Computed values

Al$_2$LuLaO$_6$ [P4/mmm] | DFT (r2SCAN) | calculated smallest direct gap: 3.914 eV
WTaS$_4$ [P$\bar{3}$m1] | DFT (LDA) (remark: doubtful: it includes the strain energy of another functional's geometry) | energy of formation: -1.12 eV/atom
NaHF2 [R-3m], -2.4% uniaxial strain along [0001] | DFT (r2SCAN) | volume: 11.4 Å³/atom; vs measured: unstrained NaHF2 (R-3m): volume = 11.98 Å³/atom (diffraction)
Lu$_2$BiLaO$_6$ [P$\bar{3}$m1] | DFT (PBE) (remark: without LO-TO splitting) | top optical phonon: 567 cm-1
Y4MnFe2B6 [R-3m] | DFT (PBE) | lattice constant a: 5.347 Å | lattice constant c: 22.15 Å
LiFeCO4 [Pnma] | PBE+U | lattice constant a: 9.428 Å | lattice constant b: 3.141 Å | lattice constant c: 9.347 Å
Hg$_2$AsF [P3m1] | DFT (PBEsol) | density of states within about 0.2 eV of the Fermi level: 0.286 states/eV per atom | mean Fermi velocity: 6.442 10⁵ m/s
4H-zinc(II) sulfide, +0.8% biaxial strain in the (0001) plane | PET-OMat-S+D3(BJ) (machine-learned potential) | energy relative to the unstrained cell: 1.160 meV/atom | mean in-plane stress, positive in tension: 1.193 GPa